Nd3SiN [Pm-3m] by HSE (remark: doubtful: the cell isn't fully relaxed) → V/N 24.8 Å³ per atom
MgLu3O [Pm-3m] by LAK → DOS near E_F (about ±0.2 eV) 0.513 states/eV per atom
Cs2ZnF5 [P4/mmm], under biaxial strain of +2% in the (001) plane, other dimensions fixed by r²SCAN → calculated electronic band gap 0.00 eV
RhAu [Fddd] by OFR2 → calculated electronic band gap 0.00 eV
Ta2NbPd6Al3 [Cmmm] by HSE → E_f -0.71 eV/atom
Fe4Al3GaGe4 [I4mm] by GGA-PBEsol → V/N 14.0 Å³ per atom
RhNi3 [I4/mmm] by GGA-PBEsol → E_f 0.03 eV/atom
Cd4Zn2Se2Te3S [P1], +1% biaxial strain in the (100) plane by r²SCAN → V/N 29.3 Å³ per atom
Ca3AgMg2 [P4/mmm], at the lattice parameters of Ca3AgIn2 by GGA-PBEsol → electrical resistivity at 300 K 12.3 μΩ·cm
Ca3Sc2O6 [I4/mmm] by r2SCAN+D3(BJ) → m_h* (harmonic average over directions) 1.234 m_e
Rb2Cs2Zn4As3P [Cm] by GGA-PBEsol → calculated electronic band gap 0.40 eV
Cu2GeS2Se [Imm2] by r²SCAN (remark: without LO-TO splitting) → highest Γ-point phonon frequency 386 1/cm
Co3PtN [Pm-3m] by LDA (VWN) → DOS near E_F (about ±0.2 eV) 1.099 states/eV per atom, degree of spin polarisation around E_F -62.60 %, largest single-site spin moment (m_max) 1.471 Bohr magnetons
Ag2Al [Fm-3m] by HSE → calculated electronic band gap 0.00 eV
W2TiMoSe8 [Pmm2] by r²SCAN → DOS near E_F (about ±0.4 eV) 0.293 states/eV per atom
In2AlAs2Sb [Imm2] by GGA-PBEsol → Debye temperature derived from elastic moduli 249.5 K
infinite-layer CaCuO2 by DFT-LDA (remark: without LO-TO splitting) → highest Γ-point phonon frequency 630 1/cm [experimental value: CaCuO2 (infinite-layer, P4/mmm): highest zone-centre phonon 573 cm⁻¹ (film, 300 K, infrared reflectivity)]
NaLiCuPS4 [I-4], +1.6% equibiaxial strain in (001) by HISS → calculated smallest direct gap 3.622 eV
Na2PbCl6 [P-3m1] by r²SCAN (remark: doubtful: two programs disagree under PBEsol) → electron band mass 0.63 m_e
NaLiTiTeO6 [R3] by r2SCAN+D3(BJ)-ATM → m_h* (harmonic average over directions) 3.701 m_e, Γ-point frequency of the computational cell's topmost phonon branch 715.3 1/cm, E_mix (ref. Na2TiTeO6 and Li2TiTeO6, both R3) 5.419 meV per atom
BaAg2GeSSe3 [P1], +2% axial strain along [100] at fixed cross-section by CAM-B3LYP → calculated electronic band gap 3.76 eV
Sc2Se2Te [R-3m] by HSE → calculated electronic band gap 1.75 eV
Ga2PBi [P3m1] by GGA-PBEsol → lowest zone-center optical phonon frequency (negative if imaginary) 32.88 1/cm
Os [P63/mmc] by PET-OMAD-S (machine-learned potential) → V/N 13.9 Å³ per atom [experimental value: volume 13.98 Å³/atom (diffraction)]
TaNb5 [Cmmm] by r²SCAN → DOS near E_F (about ±0.2 eV) 1.383 states/eV per atom
VSn [I4/mmm] by HISS → DOS near E_F (about ±0.2 eV) 0.474 states/eV per atom, mean carrier speed at the Fermi energy 4.548 10⁵ m/s
ScTlGeI6 [P312] by CAM-B3LYP → calculated electronic band gap 5.60 eV
ordered Ta0.2Nb0.8 [R-3m] by OFR2 → V/N 17.7 Å³ per atom
LiIrSe2 [R-3m], -3% biaxial strain in the (11-20) plane by r²SCAN → lowest zone-center optical phonon frequency (negative if imaginary) 100.3 1/cm
CaRu2Sb2 [I4/mmm] by HSE → E_f -0.53 eV/atom
K2CdBr2Cl2 [C2/m] by vdW-DF2 → m_h* (harmonic average over directions) 1.458 m_e, Hill shear modulus 8.47 GPa, polycrystalline Young's modulus (Hill) 22.19 GPa, Γ-point frequency of the computational cell's topmost phonon branch 219.3 1/cm, Poisson's ratio (Hill) 0.309, longitudinal acoustic velocity (polycrystalline average) 3.148 km s⁻¹
MgCdZn3S5 [R3m] by GGA-PBEsol → bulk elastic modulus 69 GPa